Computed values

Compound	Symmetry	System	Theory	Remark	Work function [eV]	experimental value
GeBiSbTe₄	No. 8	ultrathin sheet, 2 layers	rev-vdW-DF2	doubtful	5.39	-
rhombohedral Bi	R-3m	(11-20) slab, 4.6 Å film	GGA-PBEsol	-	3.94	Bi (R-3m): work function = 4.22 eV (photoelectric)
Mo<sub>2</sub>ZrN<sub>3</sub>	Cmc2<sub>1</sub>	(010) slab, 7.5 Å film	GGA-PBEsol	-	4.14	-
WTaSe<sub>4</sub>	Cm	nanosheet, 1 layer	r2SCAN+rVV10	-	5.46	-
Mn3Sn	-	(0001) film, about 8 Å thick	PBE+D2	-	4.45	-
TiSSe	P3m1	sheet, 4 layers	LDA	doubtful	5.71	-
PdSr<sub>2</sub>O<sub>3</sub>	Immm	(010) slab, 6.0 Å film	GGA-PBEsol	-	3.60	-
CuAsS	-	slab cut parallel to the (001) plane, about 11 Å thick, with Ag for the outermost As	r²SCAN	-	4.18	-
NiAs-type BiPt	P6<sub>3</sub>/mmc	(10-10) slab, 7.6 Å film	GGA-PBEsol	-	4.25	-
NbTi<sub>4</sub>N<sub>5</sub>	Immm	(001) slab, 22.8 Å film	GGA-PBE	-	3.04	-
Ti<sub>2</sub>CSn MAX phase	-	(11-20) slab, 4.8 Å film	r²SCAN	-	3.49	-
NbC	-	slab cut parallel to the (001) plane, about 11 Å thick, with V for the outermost Nb	GGA-PBE	-	4.36	-
Ti<sub>2</sub>ZrN<sub>3</sub>	Immm	(010) slab, 6.6 Å film	GGA-PBEsol	-	2.63	-
PtPdSi2	Pmc21	(010) surface, 12.0 Å film	GGA-PBEsol	-	4.84	-
WMo3SeTe7	Pm	sheet, 2 layers	vdW-DF-cx	doubtful	4.56	-
GeSb<sub>2</sub>SeTe<sub>3</sub>	-	neutral antimony-site vacancy (V<sub>Sb</sub>) (next to 3 Se and 3 Te) in a sheet, 28-atom cell	GGA-PBE	doubtful	4.80	-
CuCo<sub>2</sub>	I4/mmm	(100) slab, 6.4 Å film	GGA-PBE	-	4.38	-
alpha-Ti	P63/mmc	(0001) surface, 9.2 Å film	GGA-PBEsol	-	4.55	work function = 4.45 eV ((0001) face)
TaGaTe<sub>4</sub>	P2/m	nanosheet, 3 layers	PBE+rVV10L	-	4.94	-
IrWO<sub>4</sub>	Cmmm	(010) slab, 10.0 Å film	GGA-PBEsol	-	4.80	-
B2 YRh	Pm-3m	(110) surface, 4.8 Å film	rev-vdW-DF2	-	3.56	-
B20 NiSi	-	(001) slab, 6.7 Å film	r2SCAN+rVV10	-	4.73	NiSi (Pnma): work function = 4.84 eV
AlSb	-	slab cut parallel to the (110) plane, about 8 Å thick	HSE	doubtful: this k-mesh is coarse for a metal	5.12	-
CaNiGeH	P4/nmm	(100) surface, 3.9 Å film	GGA-PBEsol	-	3.88	-